Computed values

| Formula | Space group | Case | Functional | Result | experimental value |
|---|---|---|---|---|---|
| W2Ta2CN | P2/m | - | GGA-PBEsol | lattice parameter a 4.727 Å; lattice parameter b 3.056 Å; unit-cell edge length c 5.318 Å | - |
| CoB | Pnma | - | GGA-PBEsol | lattice parameter a 5.078 Å; lattice parameter b 3.049 Å; unit-cell edge length c 3.884 Å; calculated density 7.702 g/cm³; average nearest-neighbor distance 1.953 Å; smallest interatomic separation 1.844 Å | a = 5.25, b = 3.042, c = 3.956 Å (powder X-ray diffraction, on the paper's own axes), density = 7.25 g/cm³ (291 K) |
| Al3P2As | P3m1 | biaxially strained by -1.2% in the (0001) plane ({111} in cubic notation) | GGA-PBEsol | lattice parameter a 3.870 Å; unit-cell edge length c 9.660 Å | - |
| In2S2Se | Cc | Br substituting for S (site 2 of 2), 25% Br | GGA-PBEsol | lattice parameter a 11.81 Å; lattice parameter b 6.810 Å; unit-cell edge length c 7.190 Å; average distance from the impurity site to the 4 nearest atoms 2.974 Å; per-atom volume change ΔV/V_0 7.207 % | - |
| MnCs2S2 | Ibam | - | GGA-PBEsol | lattice parameter a 7.224 Å; lattice parameter b 13.73 Å; unit-cell edge length c 6.390 Å | a = 7.589, b = 13.781, c = 6.414 Å (diffraction, on the paper's own axes) |
| NbTaLi2O6 | R3 | zirconium dopant on a tantalum site, 1 of 4 replaced | GGA-PBEsol | lattice parameter a 5.153 Å; unit-cell edge length c 13.88 Å; average distance from the impurity site to the 6 nearest atoms 2.081 Å; per-atom volume change ΔV/V_0 1.209 % | - |
| δ-MoN | P63mc | B substituting for N (site 2 of 2), 1 in 16 | GGA-PBE | lattice parameter a 5.762 Å; unit-cell edge length c 5.676 Å; average distance from the impurity site to the 6 nearest atoms 2.188 Å; per-atom volume change ΔV/V_0 0.611 % | - |
| Ge5SiC2 | R3m | boron dopant on a silicon site, 1 of 4 replaced | GGA-PBEsol | lattice parameter a 3.546 Å; unit-cell edge length c 35.74 Å; average distance from the impurity site to the 4 nearest atoms 2.048 Å; per-atom volume change ΔV/V_0 -3.114 % | - |